SnSTe (#12), -1.6% equibiaxial strain in (100) | r2SCAN+rVV10 (remark: without LO-TO splitting) | maximum zone-center phonon frequency (no LO-TO splitting): 296 cm^-1
Zr2AgAuZn2 (#187), pressure: 2.5 GPa | hybrid DFT (HSE06) (remark: without LO-TO splitting) | maximum zone-center phonon frequency (no LO-TO splitting): 240 cm^-1
TiCu3 (#225), lattice fixed to that of VCu3 | DFT (PBEsol) (remark: without LO-TO splitting) | maximum zone-center phonon frequency (no LO-TO splitting): 300 cm^-1
LiIrTe2 (#164), [11-20]–[1-100] shear strain: +4.5% | DFT (LDA) (remark: without LO-TO splitting) | maximum zone-center phonon frequency (no LO-TO splitting): 339 cm^-1
BaAuO4 (#2), lattice fixed to that of BaCuO4 | DFT (r2SCAN) (remark: without LO-TO splitting) | maximum zone-center phonon frequency (no LO-TO splitting): 1198 cm^-1
Rb3TeF (#221) | DFT (r2SCAN) (remark: without LO-TO splitting) | maximum zone-center phonon frequency (no LO-TO splitting): 189 cm^-1
MgVO3 (#63), -2% axial strain in the [001] direction | hybrid DFT (HSE06) (remark: without LO-TO splitting) | maximum zone-center phonon frequency (no LO-TO splitting): 1020 cm^-1
Mg2Hg2ZnS5 (#160) | DFT (PBEsol) (remark: without LO-TO splitting) | maximum zone-center phonon frequency (no LO-TO splitting): 385 cm^-1
FePt2Hg (#123) | hybrid DFT (HSE06) (remark: without LO-TO splitting) | maximum zone-center phonon frequency (no LO-TO splitting): 242 cm^-1
CaAg2GeS4 (#23) | DFT (LDA) (remark: without LO-TO splitting) | maximum zone-center phonon frequency (no LO-TO splitting): 389 cm^-1
MgAgAlTe3 (#8) | hybrid DFT (HSE06) (remark: without LO-TO splitting) | maximum zone-center phonon frequency (no LO-TO splitting): 335 cm^-1
Ga3Al2As5 (#119) | DFT (PBEsol) (remark: without LO-TO splitting) | maximum zone-center phonon frequency (no LO-TO splitting): 384 cm^-1
monoclinic yttrium oxide, +2.25% axial strain in the [100] direction | hybrid DFT (HSE06) (remark: without LO-TO splitting) | maximum zone-center phonon frequency (no LO-TO splitting): 612 cm^-1 [measured: unstrained Y2O3 (Ia-3): highest zone-centre phonon 592 cm⁻¹ (powder, Raman)]
SnGe5Si2 (#38) | GFN1-xTB (tight binding) (remark: without LO-TO splitting) | maximum zone-center phonon frequency (no LO-TO splitting): 333 cm^-1
TaPd2Al (#123), +2% biaxial (001) strain at constant perpendicular cell length | DFT (PBEsol) (remark: without LO-TO splitting) | maximum zone-center phonon frequency (no LO-TO splitting): 273 cm^-1
TlZnRhI6 (#149) | DFT (PBEsol) (remark: without LO-TO splitting) | maximum zone-center phonon frequency (no LO-TO splitting): 208 cm^-1
BaAs2 (#15) | DFT (r2SCAN) (remark: without LO-TO splitting) | maximum zone-center phonon frequency (no LO-TO splitting): 146 cm^-1
CoNiGe4 (#166), pressure: 7.5 GPa | MACE-MPA-0 (machine-learned potential) (remark: without LO-TO splitting) | maximum zone-center phonon frequency (no LO-TO splitting): 246 cm^-1
NbOCl2Br (#12), pressure: 2 GPa | PET-OMat-S+D3(BJ) (machine-learned potential) (remark: without LO-TO splitting) | maximum zone-center phonon frequency (no LO-TO splitting): 404 cm^-1
MgTe (magnesium telluride) (#166), +0.5% equibiaxial strain in (0001) | MACE-MPA-0+D3(BJ) (machine-learned potential) (remark: without LO-TO splitting) | maximum zone-center phonon frequency (no LO-TO splitting): 253 cm^-1
TlGa4AlP6 (P3m1) | DFT (r2SCAN) (remark: without LO-TO splitting) | maximum zone-center phonon frequency (no LO-TO splitting): 459 cm^-1
Ca4ZnSe5 (#119) | SevenNet-l3i5 (machine-learned potential) (remark: without LO-TO splitting) | maximum zone-center phonon frequency (no LO-TO splitting): 251 cm^-1
HfCoGe2 (P4/nmm), +3% biaxial strain in the (110) plane | PET-OMat-S (machine-learned potential) (remark: without LO-TO splitting) | maximum zone-center phonon frequency (no LO-TO splitting): 287 cm^-1
AlB3SbAs3 (#6) | hybrid DFT (HSE06) (remark: without LO-TO splitting) | maximum zone-center phonon frequency (no LO-TO splitting): 673 cm^-1